Calculated properties

trigonal SnSSe (space group P3m1, trigonal), uniaxial strain ∥ [1-100]: +1.2% by PET-MAD-S 1.6+D3(BJ) (machine-learned potential) => volume per atom 25 Å³/atom
rhombohedral LaLuAl2O6 (space group R32, rhombohedral), +1.2% (0001) biaxial strain by HSE06@PBE => computed band gap E_g 7.1 eV
WTe2, sheet, +3% biaxial strain in its plane by PBEsol => E_vac − E_CBM 4.0 eV
trigonal Ti3O (space group P312, trigonal) by MACE-MPA-0 (machine-learned potential) => E_f -1.5 eV per atom
K2BaV4O12 (space group I-4) by r²SCAN => max. atomic spin moment m_s 0.000 Bohr magnetons
orthorhombic Si2GeO6 (space group C222, orthorhombic), +2% (010) biaxial strain by rigid-ion Morse (force field) => E_strain 6.668 meV atom⁻¹, average in-plane stress (tensile positive) 3.581 GPa
2H-WSe2, -0.75% (0001) biaxial strain by rev-vdW-DF2 => m_h* (harmonic average over directions) 0.940 m_0, E_strain 1.722 meV atom⁻¹, average in-plane stress (tensile positive) -1.733 GPa; vs expt.: WSe2 (2H (Bernal-stacked) bilayer, P63/mmc): hole mass 0.38 m_e (few layers, 2 layers, scanning SET compressibility)
trigonal Hf2Zr3TaN6 (space group P3m1, trigonal), -1.5% (0001) biaxial strain by SevenNet-l3i5 (machine-learned potential) => E_strain 8.603 meV atom⁻¹, average in-plane stress (tensile positive) -8.024 GPa
tetragonal Ca2TiGeN4 (space group I-4, tetragonal) by PBEsol => a-axis lattice constant 5.374 Å, c-axis lattice parameter 7.588 Å, density 3.890 g/cm3, mean NN distance 2.011 Å
V3ReS8 (space group Pmm2) by PBE (remark: doubtful: it includes the strain energy of another functional's geometry) => E_f -0.8 eV per atom
trigonal Pb2HgSeTe2 (space group P-3m1, trigonal) by PBE (remark: doubtful: the cell is unstable against strain in DFT) => elastic tensor component C11 51.98 GPa, elastic tensor component C12 44.37 GPa, elastic tensor component C13 33.60 GPa, elastic tensor component C33 58.23 GPa, elastic tensor component C44 -9.25 GPa
rhombohedral Sb (space group R-3m, rhombohedral) by PBE+D3(BJ) => bulk modulus K 64 GPa; vs expt.: Sb (trigonal, R-3m): bulk modulus 40.4 GPa (single crystal, 295 K, Reuss value from single-crystal elastic constants)
rhombohedral Zn5S4Te (space group R3m, rhombohedral) by r²SCAN (remark: doubtful: it includes the strain energy of another functional's geometry) => E_f -0.8 eV per atom
Au3Cu3Sn2 (space group Amm2) by PBEsol => E_f 0.0 eV per atom
rock-salt MgS, uniaxial strain ∥ [001]: -1.5% by RPBE => computed lowest direct band-gap energy E_dir 3.614 eV
TiPtAl2 (space group Fm-3m), +1% uniaxial strain along [110] by PBE => DOS near E_F (about ±0.2 eV) 0.680 states/eV per atom, ⟨v_F⟩ 2.883 10⁵ m/s, spin polarisation in the vicinity of the Fermi level 64.16 %, max. atomic spin moment m_s 1.324 Bohr magnetons, E_strain 0.727 meV atom⁻¹, uniaxial tensile stress (negative in compression) 1.502 GPa
B2 ScPt by r²SCAN => DOS near E_F (about ±0.2 eV) 0.515 states/eV per atom, ⟨v_F⟩ 8.497 10⁵ m/s, polycrystalline shear modulus in the Voigt-Reuss-Hill approximation 45.71 GPa, Young's modulus E in the Hill approximation 124.5 GPa, elastic tensor component C11 196.7 GPa, elastic tensor component C12 126.8 GPa
cubic Ga4AsP3 (space group P-43m, cubic) by PBE => volume per atom 22 Å³/atom
trigonal Hf2Zr3NbN6 (space group P3m1, trigonal), strained +3.6% in shear between [1-100] and [0001] by PBEsol => mean NN distance 2.212 Å, shortest Hf–X distance (X in the first shell) 2.193 Å, d_max from Hf to its first coordination shell 2.345 Å
hexagonal Nb6AlSiC4 (space group P-6m2, hexagonal) by MACE-MPA-0 (machine-learned potential) => bulk modulus K 220 GPa
monoclinic Pd2SiGe (space group P2_1, monoclinic), uniaxial strain ∥ [010]: -2% by vdW-DF-cx => DOS near E_F (about ±0.2 eV) 0.303 states/eV per atom
KLaTiO4 (space group P4/nmm) by PBEsol => lowest zone-center optical phonon frequency (negative if imaginary) 60.61 1/cm
orthorhombic MgVO3 (space group Cmcm, orthorhombic) by WC (remark: doubtful: it includes the strain energy of another functional's geometry) => E_f -2.6 eV per atom
GaInO3 (space group P63/mmc) by PBE => E_f -1.7 eV per atom